DFT results

Within LDA, Ni3In (space group I4/mmm) is found to have a mean atomic volume of 12.0 Å³/atom. Within HSE06, RbCN (space group Pmmn) is found to have a mean atomic volume of 26.9 Å³/atom. LaIrCoO6 (space group P312, no. 149) was studied in PBEsol, where its E_f equals -1.64 eV atom⁻¹. Within HSE06, CsNa2Bi (space group Pmmn, no. 59) (-1.5% uniaxial strain along [010]) is found to have a lowest optical phonon frequency at Γ (imaginary shown as negative) of 37.22 cm⁻¹. Within HSE06, MgCd2Hg2Te5 (space group R3m, no. 160) (-1% biaxial strain in the (0001) plane) is found to have a computed band gap of 0.88 eV. WMoO6 (space group R3m) (at 4 GPa) was studied in revPBE0, where its computed band gap equals 4.22 eV. Within optB88-vdW, ZrPtSe2Te2 (space group P3m1) (remark: doubtful: it includes the strain energy of another functional's geometry) is found to have an E_f of -0.74 eV atom⁻¹. Within r2SCAN, Cd2HgZn2S5 (space group R3m, no. 160) (remark: without LO-TO splitting) is found to have a highest phonon wavenumber at q = 0 (without LO–TO splitting) of 333 cm⁻¹. Within HSE06+D3(BJ), tetracyanoethylene (C6N4) (space group P2_1/c, no. 14) (at 1 GPa) (remark: without LO-TO splitting) is found to have a highest phonon wavenumber at q = 0 (without LO–TO splitting) of 2396 cm⁻¹. BaCa (space group Pmmn) was studied in r2SCAN, where its average DOS within approximately ±0.2 eV of the Fermi level equals 1.246 states/eV per atom, its mean Fermi velocity ⟨vF⟩ equals 2.416 10⁵ m/s, its Drude plasma energy ħω_p averaged over directions equals 1.940 eV and its product of resistivity and electron mean free path, averaged over directions equals 39.19 10⁻¹⁶ Ω m². ZrNbZn6 (space group P4/mmm) was studied in PBEsol+DMFT, where its highest long-lived on-site d-electron moment in the paramagnetic (PM) phase equals 0.212 μ_B, its instantaneous d-shell moment (maximum over sites) equals 1.786 μ_B and its quasiparticle mass enhancement 1/Z equals 1.070. Within SOGGA, D03 Ta3W (space group Fm-3m, no. 225) (remark: without LO-TO splitting) is found to have a highest phonon wavenumber at q = 0 (without LO–TO splitting) of 187 cm⁻¹. lithium nitride (Li3N) (space group Pm-3m, no. 221) (-2% uniaxial strain along [001]) was studied in DD-r²SCANH, where its computed lowest direct bandgap equals 3.174 eV. Within PET-OMat-S (machine-learned potential), ordered Sn0.75Si0.25O2 (space group Immm, no. 71) is found to have a lowest optical phonon frequency at Γ (imaginary shown as negative) of 101.4 cm⁻¹, an average lattice thermal conductivity at 300 K of 11.97 W/mK and an orientation-averaged phonon thermal conductivity at 300 K for isotopically pure material of 12.24 W/mK. Within PBEsol, MgLu2SiO6 (space group R-3, no. 148) (remark: without LO-TO splitting) is found to have a highest phonon wavenumber at q = 0 (without LO–TO splitting) of 758 cm⁻¹. Within optB88-vdW, TiInSeS (space group R3m, no. 160) (on the lattice of ZrInSeS) is found to have an average DOS within approximately ±0.2 eV of the Fermi level of 0.844 states/eV per atom and a mean Fermi velocity ⟨vF⟩ of 2.613 10⁵ m/s. Within AM05, Mn2InSn (space group P4/mmm, no. 123) (remark: not the ground state) is found to have an average DOS within approximately ±0.2 eV of the Fermi level of 0.716 states/eV per atom, a mean Fermi velocity ⟨vF⟩ of 3.333 10⁵ m/s, a spin polarisation in the vicinity of the Fermi level of -16.93 % and a highest spin magnetic moment among all atomic sites of 2.925 μ_B. MnCoSi2 (space group P4/mmm, no. 123) was studied in r2SCAN, where its computed band gap equals 0.00 eV. Pt4Au (space group R-3m, no. 166) was studied in HSE06, where its E_f equals 0.01 eV atom⁻¹. PtNiGe2Si2 (space group R-3m, no. 166) (+2.4% uniaxial strain along [0001]) was studied in HISS, where its average DOS within approximately ±0.2 eV of the Fermi level equals 0.251 states/eV per atom, its strain energy equals 2.337 meV/atom and its uniaxial normal stress (compression negative) equals 1.236 GPa. Within PET-OMat-S (machine-learned potential), AuCrSe2 (space group R3m, no. 160) is found to have an E_f of -0.25 eV atom⁻¹. Pb3CdTe4 (space group Pmmm, no. 47) was studied in PBEsol, where its E_f equals -0.33 eV atom⁻¹. LiSb3O4Cl2 (space group Amm2, no. 38) (+3% biaxial strain in the (100) plane, other dimensions held) was studied in PBE0 (remark: without LO-TO splitting), where its highest phonon wavenumber at q = 0 (without LO–TO splitting) equals 585 cm⁻¹. Cd3ZnS3Te (space group P3m1, no. 156) (+3% biaxial strain in the (0001) plane) was studied in Stillinger-Weber (force field), where its mean atomic volume equals 26.3 Å³/atom. BaScGeF (space group P4/nmm) (+1% biaxial strain in the (110) plane) was studied in PBEsol, where its mean atomic volume equals 24.8 Å³/atom. When unstrained IrSn (P63/mmc) is measured, the volume is 19.05 Å³/atom (diffraction). Within SOGGA, NiAs-type IrSn (space group P6_3/mmc, no. 194) (+0.5% biaxial strain in the (11-20) plane) is found to have a mean atomic volume of 19.1 Å³/atom. HfAgZn2 (space group Fm-3m) was studied in mBEEF, where its mean atomic volume equals 16.2 Å³/atom. Within PBEsol, Ga2AlNP2 (space group I-4m2) (remark: doubtful) is found to have an average ε∞ of 10.08, an average lattice thermal conductivity at 300 K of 23.67 W/mK, a basal-plane (⊥ c) lattice thermal conductivity at T = 300 K of 26.21 W/mK, an orientation-averaged phonon thermal conductivity at 300 K for isotopically pure material of 24.11 W/mK and a long-wavelength refractive index n∞ averaged over polarisation directions of 3.176. Within PBEsol, Al6P5As (space group Pmm2) (remark: doubtful) is found to have an average ε∞ of 8.500, an average lattice thermal conductivity at 300 K of 40.74 W/mK, an orientation-averaged phonon thermal conductivity at 300 K for isotopically pure material of 40.74 W/mK and a long-wavelength refractive index n∞ averaged over polarisation directions of 2.916. As measured, unstrained CdSe (P63mc) has a volume of 28.05 Å³/atom (diffraction). Within SevenNet-l3i5 (machine-learned potential), zinc-blende cadmium selenide (space group F-43m, no. 216) (+3% uniaxial strain along [110]) is found to have a mean atomic volume of 30.2 Å³/atom. Within WC, Na2Li2CaP2 (space group R-3m, no. 166) is found to have a mean atomic volume of 19.5 Å³/atom. Within PBEsol, Ti3Ir2Si3 (space group P-62m) is found to have a bulk resistivity at room temperature of 55.7 uOhm cm.